{"compound": "monoclinic CoGe", "method": "GGA-PBEsol", "a-axis lattice constant [Å]": 11.53, "lattice constant b [Å]": 3.712, "length of lattice vector c [Å]": 4.863, "density ρ [g cm⁻³]": 8.517, "mean nearest-neighbour (NN) spacing [Å]": 2.365, "conventional unit cell angle β [°]": 99.67, "measured": "a = 11.65, b = 3.807, c = 4.945 Å (on the paper's own axes), density = 8.24 g/cm³ (Ni3Sn4 type, pycnometric)"}
{"compound": "Ag6GaSb", "space_group": "Pmm2", "system": "-0.75% uniaxial strain along [100]", "method": "r²SCAN", "a-axis lattice constant [Å]": 4.692, "lattice constant b [Å]": 6.105, "length of lattice vector c [Å]": 5.083, "density ρ [g cm⁻³]": 9.565, "mean nearest-neighbour (NN) spacing [Å]": 2.883, "shortest Ag–X distance (X in the first shell) [Å]": 2.860}
{"compound": "Ga3B3N5As", "space_group": "P3m1", "system": "at 2 GPa", "method": "r²SCAN+rVV10", "a-axis lattice constant [Å]": 2.796, "length of lattice vector c [Å]": 17.53, "density ρ [g cm⁻³]": 5.409, "mean nearest-neighbour (NN) spacing [Å]": 1.715, "shortest As–X distance (X in the first shell) [Å]": 2.434, "longest center-to-vertex distance in the As coordination polyhedron [Å]": 2.434}
{"compound": "Zn3Pb2SiCl18", "system": "sheet", "method": "r²SCAN", "a-axis lattice constant [Å]": 10.83, "mean nearest-neighbour (NN) spacing [Å]": 2.399, "thickness t measured between outermost atomic centres [Å]": 2.943}
{"compound": "TiW", "space_group": "Cmmm", "method": "GGA-PBE", "a-axis lattice constant [Å]": 3.176, "lattice constant b [Å]": 4.555, "length of lattice vector c [Å]": 4.471, "density ρ [g cm⁻³]": 11.90, "mean nearest-neighbour (NN) spacing [Å]": 2.742}
{"compound": "TaMoC2", "space_group": "P4/mmm", "system": "-1% [110] uniaxial strain", "method": "GGA-PBE", "a-axis lattice constant [Å]": 3.115, "length of lattice vector c [Å]": 4.432, "density ρ [g cm⁻³]": 11.62, "mean nearest-neighbour (NN) spacing [Å]": 2.190, "shortest Ta–X distance (X in the first shell) [Å]": 2.190, "longest center-to-vertex distance in the Ta coordination polyhedron [Å]": 2.216}
{"compound": "NbMoAl10", "space_group": "P312", "method": "GGA-PBEsol", "a-axis lattice constant [Å]": 4.925, "length of lattice vector c [Å]": 8.921, "density ρ [g cm⁻³]": 4.064, "mean nearest-neighbour (NN) spacing [Å]": 2.756}
{"compound": "Au2O3Cl", "space_group": "R-3m", "method": "GGA-PBEsol", "a-axis lattice constant [Å]": 6.686, "length of lattice vector c [Å]": 14.98, "density ρ [g cm⁻³]": 8.199, "mean nearest-neighbour (NN) spacing [Å]": 2.173}
{"compound": "IrCu2Al", "space_group": "R3m", "system": "at 7.5 GPa", "method": "r²SCAN", "a-axis lattice constant [Å]": 4.074, "length of lattice vector c [Å]": 20.58, "density ρ [g cm⁻³]": 11.66, "mean nearest-neighbour (NN) spacing [Å]": 2.436, "shortest Al–X distance (X in the first shell) [Å]": 2.420, "longest center-to-vertex distance in the Al coordination polyhedron [Å]": 2.898}
{"compound": "ordered Ta1.5Nb0.5O5", "space_group": "Pmm2", "method": "GGA-PBE", "a-axis lattice constant [Å]": 3.857, "lattice constant b [Å]": 7.421, "length of lattice vector c [Å]": 6.234, "density ρ [g cm⁻³]": 7.404, "mean nearest-neighbour (NN) spacing [Å]": 1.940, "shortest Ta–X distance (X in the first shell) [Å]": 1.922}
{"compound": "Li6SiWS8", "space_group": "P-42m", "method": "GGA-PBE", "a-axis lattice constant [Å]": 6.055, "length of lattice vector c [Å]": 11.93, "density ρ [g cm⁻³]": 1.936, "mean nearest-neighbour (NN) spacing [Å]": 2.279}
{"compound": "NbBi", "space_group": "I4_1md", "system": "+0.8% (001) biaxial strain", "method": "GGA-PBE", "a-axis lattice constant [Å]": 3.885, "length of lattice vector c [Å]": 12.42, "density ρ [g cm⁻³]": 10.69, "mean nearest-neighbour (NN) spacing [Å]": 2.898, "shortest Nb–X distance (X in the first shell) [Å]": 2.898, "longest center-to-vertex distance in the Nb coordination polyhedron [Å]": 2.909}
{"compound": "NbO2F", "space_group": "P4/mmm", "method": "r²SCAN", "a-axis lattice constant [Å]": 3.853, "length of lattice vector c [Å]": 4.088, "density ρ [g cm⁻³]": 3.938, "mean nearest-neighbour (NN) spacing [Å]": 1.956, "measured": "NbO2F (Pm-3m): density = 4 g/cm³"}
{"compound": "AgZn2GaO4", "space_group": "P2/m", "system": "at 2 GPa", "method": "GGA-PBEsol", "a-axis lattice constant [Å]": 5.373, "lattice constant b [Å]": 2.944, "length of lattice vector c [Å]": 6.233, "density ρ [g cm⁻³]": 6.952, "mean nearest-neighbour (NN) spacing [Å]": 2.001, "shortest O–X distance (X in the first shell) [Å]": 1.970}
{"compound": "HO", "space_group": "P41212", "method": "r²SCAN+D3(BJ)", "a-axis lattice constant [Å]": 3.233, "length of lattice vector c [Å]": 11.08, "density ρ [g cm⁻³]": 1.951, "mean nearest-neighbour (NN) spacing [Å]": 0.998, "measured": "a = 4.06, c = 8 Å (tetragonal, below -0.9 C), density = 1.6436 g/cm³ (solid, 273 K)"}
{"compound": "ordered Sn0.5Ge0.5O", "space_group": "Cmc2_1", "method": "rev-vdW-DF2", "a-axis lattice constant [Å]": 4.700, "lattice constant b [Å]": 4.900, "length of lattice vector c [Å]": 11.47, "density ρ [g cm⁻³]": 5.615, "mean nearest-neighbour (NN) spacing [Å]": 1.985}